Simulation summary

NiRhCuAl intermetallic [Pmm2], (110) slab, 8.6 Å film
functional: GGA-PBEsol
computed E_gap: 0.0 eV

white tin (tin), (100) slab, 14.5 Å film
functional: WC
computed E_gap: 0.0 eV
experiment: bulk Sn (I41/amd): band gap = 0 eV (a metal, no gap)

bismuth(III) telluride [R3̄m], freestanding sheet, 2 layers
functional: HSE06@PBE
computed E_gap: 0.8 eV
experiment: Bi2Te3 (R-3m): band gap = 0.1 eV (film, 2 layers, Scanning tunnelling spectroscopy)

CdZnTe₂ (cadmium zinc telluride) [R3m], (112̄0) slab, 9.0 Å film
functional: PW91
computed E_gap: 1.5 eV

BiSbSe₃ [R3m], freestanding sheet, 3 layers
functional: HSEsol
computed E_gap: 0.5 eV

orthorhombic nickel germanide [Pnma]
functional: r²SCAN
computed E_gap: 0.0 eV

Ti2Ni2GeSi [Pmn21], (100) surface, 3.7 Å film
functional: GGA-PBEsol
computed E_gap: 0.0 eV

BiInSe₂Te [R3m], freestanding sheet, 1 layer
functional: r2SCAN+D4
computed E_gap: 0.7 eV

Zn₂PI(112̄0) slab [P3m1], 6.1 Å film
functional: GGA-PBEsol
computed E_gap: 2.1 eV

MgZnO₂ (magnesium zinc oxide), film with its surfaces parallel to the (001) planes, about 11 Å thick
functional: HSE
computed E_gap: 3.0 eV

Li₂Ga₂S₃O [Pc]
functional: WC
computed E_gap: 2.9 eV

Ge₃Sn(112̄0) slab [P3m1], 8.3 Å film, hydrogen-capped
functional: PBEsol+D3(BJ)
computed E_gap: 1.1 eV

TaAsO₅ [P4/nmm]
functional: r2SCANh
computed E_gap: 4.8 eV

LiBaBi intermetallic [P6̄m2], (112̄0) slab, 12.1 Å film
functional: PBE+rVV10L
computed E_gap: 0.0 eV

LuAP [R3c]
functional: HSE06@PBE
computed E_gap: 7.0 eV

PbSiGe₂ [Pmm2]
functional: GGA-PBE
computed E_gap: 0.0 eV

ferroelectric LN(112̄0) slab, 10.4 Å film
functional: HSE06@PBE
computed E_gap: 5.0 eV
experiment: bulk LiNbO3 (R3c): optical gap = 3.78 eV

KO3Br [R3m], (11-20) surface, 12.1 Å film
functional: HSE
computed E_gap: 5.8 eV

InSi₂NbO₈ [I4̄m2]
functional: GGA-PBEsol
computed E_gap: 3.0 eV

α-potassium hydrogen difluoride [I4/mcm]
functional: GGA-PBEsol
computed E_gap: 7.1 eV

GaBNP [P6̄m2]
functional: HSE06@PBE
computed E_gap: 0.6 eV

h-magnesia [P6₃/mmc]
functional: GGA-PBEsol
computed E_gap: 3.2 eV
experiment: MgO (rock-salt, Fm-3m): band gap = 7.8 eV (approximate)

tetragonal tin monophosphide(110) slab, 8.1 Å film
functional: WC
computed E_gap: 0.0 eV

KRbAu₂ intermetallic [Fm3̄m], (110) slab, 11.6 Å film
functional: HSE
computed E_gap: 0.9 eV